Calculated properties

crystal & symmetry & case & method & remark & result & experiment \\
\hline
hexagonal SnCdSr & #189 & - & PBE & - & cell volume per atom 29.9 Å3/atom & - \\
trigonal AlBe₂AgO₄ & #164 & - & r2SCAN & - & theoretical density 5.08 g/cm3; decomposition energy ΔE_d (compound minus competing phases) 15 meV/atom; E_coh per atom 5.74 eV atom⁻¹ & - \\
orthorhombic Al₂CO & #26 & - & r2SCAN & - & ΔH_f -1.44 eV atom⁻¹ & - \\
tetragonal FeLiCs₂F₆ & #123 & - & HSE06 & - & redshift of the HSE06 gap E_g upon FM alignment of the moments 0.29 eV; HSE06 band gap in the ferromagnetic state 4.56 eV & - \\
monoclinic Au₃CuS₂ & #12 & - & r2SCAN & - & magnetization M 0.00 μ_B/atom & - \\
orthorhombic Fe₂SrKO₃F₃ & #51 & - & r2SCAN+U & - & magnetization M 0.00 μ_B/atom & - \\
trigonal Cd₃LuCsTe₅ & #156 & - & r2SCAN & - & computed electronic band gap 1.54 eV & - \\
monoclinic RuAgF₇ & #4 & transition: Néel & PBE force theorem & - & θ_CW (magnetic force theorem) -46 K; width of the magnon spectrum from force-theorem calculations 23 meV; speed of spin waves within the force-theorem approach 12.8 km s⁻¹ & - \\
NbTe2Br6 & P-1 & - & HSE06 & - & computed direct band gap 1.58 eV & - \\
triclinic NiAg₃F₆ & #2 & - & r2SCAN+U & - & computed direct band gap 0.48 eV & - \\
trigonal GaCaSiH & #156 & - & PBE & - & ΔH_f -0.38 eV atom⁻¹ & - \\
orthorhombic LuPrO₃ & #63 & gap: HSE06, wavelength: 589, thickness: 500 & PBE & 4f levels left out & computed Kane parameter E_p for the transition across the lowest direct bandgap 0.02 eV & - \\
trigonal CuCaTeI & #156 & - & HSE06 & - & computed direct band gap 2.49 eV & - \\
Ge3SbI5 & P3m1 & - & HSE06 & - & computed direct band gap 1.42 eV & - \\
tetragonal LuEuN₂ & #123 & - & r2SCAN & - & theoretical density 10.10 g/cm3; decomposition energy ΔE_d (compound minus competing phases) 72 meV/atom; E_coh per atom 5.53 eV atom⁻¹; total density of states (TDOS) at E_F 0.82 per eV per atom & - \\
cubic RuLi₃O₄ & #217 & - & r2SCAN & - & cell volume per atom 8.8 Å3/atom & RuLi3O4 (P2/c): volume = 8.96 Å³/atom (293 K, diffraction) \\
rhombohedral OsNiLi₂O₆ & #146 & - & r2SCAN+rVV10 & - & theoretical density 6.40 g/cm3; decomposition energy ΔE_d (compound minus competing phases) 23 meV/atom; E_coh per atom 4.85 eV atom⁻¹ & - \\
Ba2AuAs & Cmcm & - & r2SCAN & - & ΔH_f -1.04 eV atom⁻¹ & - \\
hexagonal ZnThGe & #194 & - & PBE & - & magnetization M 0.00 μ_B/atom & - \\
orthorhombic Al₂Nb & #63 & - & r2SCAN & - & theoretical density 4.99 g/cm3; decomposition energy ΔE_d (compound minus competing phases) 76 meV/atom; E_coh per atom 4.92 eV atom⁻¹; total density of states (TDOS) at E_F 0.31 per eV per atom & - \\
inverse spinel Fe₂NiO₄ & #74 & transition: Curie & r2SCAN+U fit to orders, Monte Carlo & - & Curie temperature from exchange parameters fitted to energies of magnetic configurations 719 K & Fe2NiO4 (trevorite, Fd-3m): Curie temperature = 585 °C \\
Cs2Hg3Te4 & Pbcn & - & r2SCAN+rVV10 & - & theoretical density 6.76 g/cm3; decomposition energy ΔE_d (compound minus competing phases) -23 meV/atom; E_coh per atom 2.17 eV atom⁻¹ & - \\
tetragonal FeOF & #109 & - & r2SCAN & - & maximum on-site magnetic moment 3.77 μB; saturation magnetisation μ_0M_s 0.00 T; energy gain of the FM state over the most stable alternative spin configuration -295 meV per magnetic atom & FeOF (P42/mnm): ordered moment = 4.8 μB (for Fe, 4.2 K) \\
orthorhombic MoSb₂O₆ & #42 & - & r2SCAN+D4 & - & theoretical density 5.68 g/cm3; decomposition energy ΔE_d (compound minus competing phases) 9 meV/atom & - \\